DFT results

formula, symmetry, case, method, remark, result, lab value
In2NAs, P3m1, "Si-on-N substitution (SiN) (site 1 of 2), 25% Si", PBE, -, "unit cell dimension a 4.016 angstrom; length of lattice vector c 13.56 angstrom; ⟨d_NN⟩ (dopant site, 4-fold coordination) 2.602 angstrom; atomic volume change ΔΩ/Ω_0 6.948 %", -
VSnSe4, C2/m, "two-dimensional (2D) nanosheet, 1 layer", LDA, -, density of states within about 0.2 eV of the Fermi energy 0.493 states/eV per atom; spin polarization around the Fermi energy 51.17 %; largest local magnetic moment (spin contribution) 1.081 μB, -
PbCdTe2, R-3m, -, PBE, -, density of states within about 0.4 eV of the Fermi energy 0.147 states/eV per atom; G_H 18.83 GPa; Hill Young's modulus E_H 49.40 GPa; elastic constant C11 67.54 GPa; elastic constant C12 31.13 GPa; elastic constant C13 32.91 GPa, -
Li9Al4, C2/m, -, PET-OMat-S (machine-learned potential), -, cell volume per atom 16.5 Å³/atom, "volume 17.16 Å³/atom (298 K, diffraction)"
YAlO3, R-3, -, MACE-MPA-0 (machine-learned potential), -, G_H 69.54 GPa; Hill Young's modulus E_H 183.6 GPa; elastic constant C11 287.9 GPa; elastic constant C12 144.3 GPa; elastic constant C13 95.32 GPa; elastic constant C33 286.6 GPa, -
InAl2GaPAs3, Pm, -, PBEsol, -, ω_max(Γ) of the simulation cell 401.6 1/cm; alloy formation enthalpy from the Pm parent compounds InGa3PAs3 and InAl3PAs3 0.456 meV/atom, -
SnPbS2, P4/mmm, -, PW91, -, ω_max(Γ) of the simulation cell 130.8 1/cm, -
PbAs2O6, P-31m, -, PBE, doubtful, enthalpy of formation -1.28 eV atom⁻¹, -
MgCd3Zn2Te6, P3m1, "neutral Te vacancy (site 4 of 6), 36-atom cell", PBEsol, -, average outward relaxation of the first-neighbor shell around the defect -0.645 angstrom; maximum atomic displacement in the host lattice 0.944 angstrom, -
zinc-blende ZnS, F-43m, "Se substituting for S, 1 in 16", r2SCAN, -, substitution energy 0.36 eV, -
ordered In0.5Al0.5P, Cm, -, LDA, -, cell volume per atom 22.4 Å³/atom, -
BeZn2S2Se(11-20) slab, P3m1, 5.6 Å film, WC, doubtful: it includes the strain energy of another functional's geometry, γ_surf 0.60 J/m2, -